When BiSb3Te6 (R3m) is calculated with PBE+D3(BJ), the V/N is 32.0 A^3/atom.

We ran DFT-PBE on Ge2Si3C5 (Cm) and found that its V/N is 11.2 A^3/atom.

We ran SevenNet-0 (machine-learned potential) on CoNb3S6 (P6322) ((0001) biaxial strain, ε = +1.5%) and found that its V/N is 17.4 A^3/atom.

When Mg2ZrTiO6 (Fm-3m) is calculated with DFT-PBEsol, the V/N is 12.2 A^3/atom.

When B3InP4 (P-4m2) is calculated with MACE-MPA-0 (machine-learned potential), the V/N is 14.4 A^3/atom.

When SiO2 (Fd-3m) (-2% biaxial strain in the (110) plane) is calculated with PET-OMAD-S+D3(BJ) (machine-learned potential), the V/N is 16.7 A^3/atom. Measurements on unstrained SiO2 (Fd-3m) find a volume of 15.04 Å³/atom (diffraction).

We ran DFT (r2SCAN) on ZrTi3Si4 (P21/m) and found that its V/N is 15.5 A^3/atom.

When EuNi2Ge2 (I4/mmm) (ε_[110] = -0.5%, uniaxial) is calculated with DFT-PBE, the V/N is 17.2 A^3/atom.